crystal; symmetry; theory; remark; formation energy [eV per atom]; experimental value
PdSn4; Ccce, #68; PET-OMAD-S (machine-learned potential); -; -0.29; formation enthalpy = -135 kJ/mol
Hf2Zr3N5; C2/m, #12; PBE; -; -1.77; -
Sc3In2GaN6; C2/m, #12; PBE; doubtful: it includes the strain energy of another functional's geometry; -0.79; -
Janus PtSSe; P3m1; LDA; doubtful: it includes the strain energy of another functional's geometry; -0.47; -